## Sc2ZrN3 in I4/mmm, no. 139
r2SCAN results
cell volume per atom: 12 Å^3/atom

## Sr6CoAl2Ta3O18 in Immm, no. 71
r2SCAN+rVV10 results
cell volume per atom: 12 Å^3/atom

## Zn5Ga12O2N14 in Pm, no. 6
r2SCAN results
cell volume per atom: 12 Å^3/atom

## RuAl3 in I4/mmm, no. 139
r2SCAN results
cell volume per atom: 14 Å^3/atom

## GaAlTe5 in Cm
r2SCAN+rVV10 results
cell volume per atom: 32 Å^3/atom

## Mo2O3(PO4)2 in Cm
r2SCAN+U results
cell volume per atom: 13 Å^3/atom
experiment: Mo2O3(PO4)2 (Pnma): volume 13.79 Å³/atom (diffraction)

## Ga2Nb4O13 in C2/m, no. 12
r2SCAN results
cell volume per atom: 13 Å^3/atom

## VO2 in P-3m1
r2SCAN results
cell volume per atom: 11 Å^3/atom
experiment: VO2 (P21/c): volume 9.84 Å³/atom (diffraction)

## Ba4Cu3O7 in Cmmm
r2SCAN+U results
cell volume per atom: 17 Å^3/atom

## Y15Bi4Mg5AsSe15 in P4/mmm, no. 123
r2SCAN+rVV10 results
cell volume per atom: 25 Å^3/atom

## Mn2NTe in Cmcm, no. 63
r2SCAN results
cell volume per atom: 18 Å^3/atom

## Ta2VO6 in Pbcn, no. 60
r2SCAN+U results
cell volume per atom: 12 Å^3/atom
experiment: Ta2VO6 (P42/mnm): volume 11.05 Å³/atom (diffraction)

## Sr4Ta3O10 in I4/mmm, no. 139
r2SCAN results
cell volume per atom: 14 Å^3/atom

## Y3InTe6 in Cmc21, no. 36
r2SCAN+rVV10 results
cell volume per atom: 33 Å^3/atom

## Mg2Ga2Sb2TeSe in Pm, no. 6
r2SCAN+rVV10 results
cell volume per atom: 29 Å^3/atom

## WMoTe2S2 in Pmn21, no. 31
r2SCAN+rVV10 results
cell volume per atom: 22 Å^3/atom

## TiW2O6 in P42/mnm, no. 136
r2SCAN+U results
cell volume per atom: 11 Å^3/atom

## Ba2WO5 in I4cm
r2SCAN results
cell volume per atom: 18 Å^3/atom

## Cs2ZrTe3 in P21/c, no. 14
r2SCAN results
cell volume per atom: 43 Å^3/atom

## HfSiTe3 in R-3, no. 148
vdW-DF3-opt2 results
cell volume per atom: 29 Å^3/atom

## KNa4Ca4(AsO4)4F in I4/m, no. 87
r2SCAN results
cell volume per atom: 13 Å^3/atom

## CsMo3S3 in P63/m
optB86b-vdW results
cell volume per atom: 23 Å^3/atom

## MgAl3Si4 in Im-3m, no. 229
r2SCAN results
cell volume per atom: 16 Å^3/atom

## LaIrSe2S in Pnma, no. 62
HSE06+D3 results
cell volume per atom: 20 Å^3/atom

## PbAuF5 in C2/c, no. 15
r2SCAN+rVV10 results
cell volume per atom: 17 Å^3/atom

## Pb2MnO4 in P42/mbc
r2SCAN results
cell volume per atom: 15 Å^3/atom
experiment: Pb2MnO4 (P-421c): volume 14.98 Å³/atom (diffraction)

## Sc3In3Te4I4 in R3m, no. 160
r2SCAN+rVV10 results
cell volume per atom: 35 Å^3/atom

## NaNi2O4 in Pmmn, no. 59
r2SCAN+U results
cell volume per atom: 11 Å^3/atom

## Sm2NiTiO6 in P21/c
r2SCAN+U results
cell volume per atom: 12 Å^3/atom

## SnSe in P63mc, no. 186
HSE06 results
cell volume per atom: 40 Å^3/atom
experiment: SnSe (Fm-3m): volume 27.27 Å³/atom (diffraction)

## FeBeSi in Fdd2, no. 43
r2SCAN results
cell volume per atom: 10 Å^3/atom

## WRuB4 in P-6m2, no. 187
r2SCAN results
cell volume per atom: 9 Å^3/atom